DFT results

Q: What does PET-OMAD-S (machine-learned potential) give for Cu2Pd3Mg [P-3m1, trigonal] (remark: without LO-TO splitting)?
A: The highest optical phonon frequency at Γ is 307 cm-1.

Task: estimate the MVS result for GdO2 [Fm-3m, cubic].
Answer: D(E) averaged from about 0.2 eV below to about 0.2 eV above EF 0.708 states/eV per atom, average Fermi velocity 2.720 10⁵ m/s, DOS spin polarization near EF 100 % and largest local spin magnetic moment μ_spin 6.663 Bohr magnetons

Task: estimate the HSE06 result for InAl3Ga4As6Sb2 [Cm, monoclinic].
Answer: E_f -0.4 eV atom⁻¹

Q: What does PBEsol give for 3R-CuScO2 (+4.5% equibiaxial strain in (11-20), other strain components zero)?
A: The energy relative to the unstrained structure is 57.15 meV atom⁻¹ and the average of the two in-plane principal stresses (tension taken as positive) is 14.86 GPa.

Q: What does HSE06 give for Zn3Se2Te [P3m1]?
A: The a is 4.136 Å, the c-axis lattice parameter is 10.13 Å, the theoretical density is 5.330 g/cm^3 and the mean nearest-neighbor separation is 2.494 Å.

Q: What does r2SCAN+D3(BJ) give for Zr3TiS4Se4 [P3m1, trigonal]?
A: The cell volume per atom is 23 A^3/atom.

Task: estimate the HSE12s result for Pu2SOF2 [P-4m2, tetragonal].
Answer: magnetic moment 1.7 Bohr magnetons per atom

Task: estimate the HSE06 result for CuNi5 [P-6m2, hexagonal].
Answer: D(E) averaged from about 0.2 eV below to about 0.2 eV above EF 0.300 states/eV per atom, DOS spin polarization near EF -23.30 % and largest local spin magnetic moment μ_spin 1.073 Bohr magnetons

Q: What does PBEsol give for Cu2B2S3Se [Pc, monoclinic] (+3% strain applied along the [100] axis)?
A: The absorption edge at α = 10 μm⁻¹ is 2.662 eV, the reflectivity R(λ = 589 nm) is 31.38 %, the index of refraction at 589 nm is 3.546, the extinction coefficient κ (λ = 589 nm) is 0.040, the index of refraction at 193 nm is 2.741 and the extinction coefficient κ (λ = 193 nm) is 1.645.

Experimentally, unstrained CuLa2O4 (Cmce) has a volume of 13.63 Å³/atom (diffraction).
Task: estimate the r2SCAN result for orthorhombic CuLa2O4 ((001)-plane biaxial strain: -1.5%).
Answer: cell volume per atom 13 A^3/atom

Q: What does RPA@r2SCAN give for CoMoTi4 [Cmmm, orthorhombic]?
A: The E_f is -0.1 eV atom⁻¹.

Q: What does r2SCAN+rVV10 give for Fe3Co3Pt4 [P3m1]?
A: The magnetic moment is 1.5 Bohr magnetons per atom.

Task: estimate the SCAN+rVV10 result for SnPb3S2SeTe [I4mm] (remark: doubtful: it includes the strain energy of another functional's geometry).
Answer: E_f -0.5 eV atom⁻¹

Task: estimate the MS2 result for ordered Sn1.5Si1.5Pb [P3m1, trigonal] (3 GPa).
Answer: cell volume per atom 29 A^3/atom

Q: What does HSE06 give for LiPtBa4 [C2/m, monoclinic]?
A: The E_f is -0.3 eV atom⁻¹.

Q: What does rSCAN give for Cu4IrW [F-43m, cubic]?
A: The calculated band gap is 0.0 eV.